Simulation summary

HSE06 predicts that F₆O₂PSb [P1̄, No. 2] has a calculated E_gap of 6.92 eV.

HSE06 predicts that Tl3S2 [Pm] has a calculated E_gap of 0.47 eV.

HSE06 predicts that BaO₂Tl₂ [R3̄m, No. 166] has a calculated E_gap of 2.39 eV.

r2SCAN predicts that H₆Na₂Nb [I4/mmm, No. 139] has a calculated E_gap of 1.03 eV.

r2SCAN gives Y12Co6Cu [Im-3] a calculated E_gap of 0.00 eV.

r2SCAN gives Ba2ZnTeO6 [Fm-3m] a calculated E_gap of 1.56 eV. In the lab, Ba2ZnTeO6 (12-layer polytype, R-3m) shows a band gap of 3.52 eV (powder, UV-visible absorption).

HSE06 gives Ag₂CuPS₄ [I4̄, No. 82] a calculated E_gap of 2.34 eV.

r2SCAN predicts that Li₃O₆SbZn₂ [C2/m, No. 12] has a calculated E_gap of 3.38 eV.

r2SCAN gives half-Heusler TaCoSn [F-43m] a calculated E_gap of 1.21 eV.

HSE06 gives AlBa₃F₉ [Pnma, No. 62] a calculated E_gap of 8.95 eV.

r2SCAN+rVV10 predicts that Mg2BiN [Imma] has a calculated E_gap of 0.00 eV.

GW (G₀W₀@r2SCAN) gives Cl₄In₂Mg [Pbam, No. 55] a calculated E_gap of 3.38 eV.